| Compound | Symmetry | Theory | Result | measured |
|---|---|---|---|---|
| Pd/Ir(111) at −1.5% strain | - | PBE | ε_d -2.35 eV; minimum energy change for swapping with a second-layer atom 0.57 eV; residual of OH from the linear scaling relationship (LSR) 0.05 eV; oxygen reduction reaction (ORR) overpotential 0.793 V | - |
| chalcopyrite CuAlS2 | I-42d | DD-RSH-CAM with spin-orbit coupling | theoretical bandgap 4.01 eV | band gap 3.49 eV (chalcopyrite, direct) |
| tetragonal palladium tetrafluoride (PdF4) | I41md | DFT (r2SCAN) | formation energy from the elements -1.36 eV per atom | - |
| half-Heusler NiMgSb | - | DFT (r2SCAN) | formation energy from the elements -0.44 eV per atom | - |
| tetragonal Al2Pt5Zr(112) | P4/mmm | DFT (r2SCAN) | surface energy 1.45 J/m² | - |
| orthorhombic lithium gallate (LiGaO2) | Pmc21 | hybrid DFT (HSE06) | theoretical bandgap 4.99 eV | LiGaO2 (Pna21): band gap 5.6 eV (powder, optical band gap) |
| orthorhombic SnTlBr3 | Cmcm | r²SCAN+rVV10 | formation energy from the elements -0.88 eV per atom | - |
| Hf2CuSi4 | Cmcm | DFT (r2SCAN) | theoretical bandgap 0.00 eV | - |